We ran rev-vdW-DF2 on rock-salt BaTe (space group Fm-3m) (biaxial ε∥ = +3%, (110) plane) and found that its average volume per atom is 44.5 Å^3/atom. In experiments on unstrained BaTe (Fm-3m), the volume is 42.62 Å³/atom (diffraction).

When orthorhombic CuTi₅ (space group Cmmm) is calculated with PET-OMat-S (machine-learned potential), the average volume per atom is 16.2 Å^3/atom.

When Sn2CuIn (space group P4/mmm) is calculated with GGA-PBEsol, the average volume per atom is 22.2 Å^3/atom.

When half-Heusler FeNbSb is calculated with r²SCAN, the average volume per atom is 17.3 Å^3/atom.

We ran r²SCAN on La2YFe3Si6 (space group C2/m) and found that its average volume per atom is 17.5 Å^3/atom.

We ran BLYP+D3 on rhombohedral PSi (space group R-3m) (biaxial ε∥ = -2%, (0001) plane) and found that its average volume per atom is 21.3 Å^3/atom. Measurements on unstrained PSi (Cmc21) find a volume of 20.64 Å³/atom (293 K, diffraction).

We ran r²SCAN+SOC on Ta2ZrN3 (space group P63/mmc) and found that its average volume per atom is 11.3 Å^3/atom.

We ran HSE on trigonal O₃SiTl (space group P-31m) and found that its average volume per atom is 14.5 Å^3/atom.

We ran r²SCAN on Ti2CO (space group P4/mmm) and found that its average volume per atom is 9.8 Å^3/atom.

We ran r²SCAN on rhombohedral AlAs₃In₄P₂ (space group R3m) and found that its average volume per atom is 26.2 Å^3/atom.

We ran HSE on tetragonal Pd₅SbY (space group P4/mmm) and found that its average volume per atom is 18.0 Å^3/atom.

When hexagonal Cu₂Ga₃La (space group P6/mmm) (biaxial ε∥ = -0.8%, (10-10) plane) is calculated with AM05, the average volume per atom is 16.7 Å^3/atom.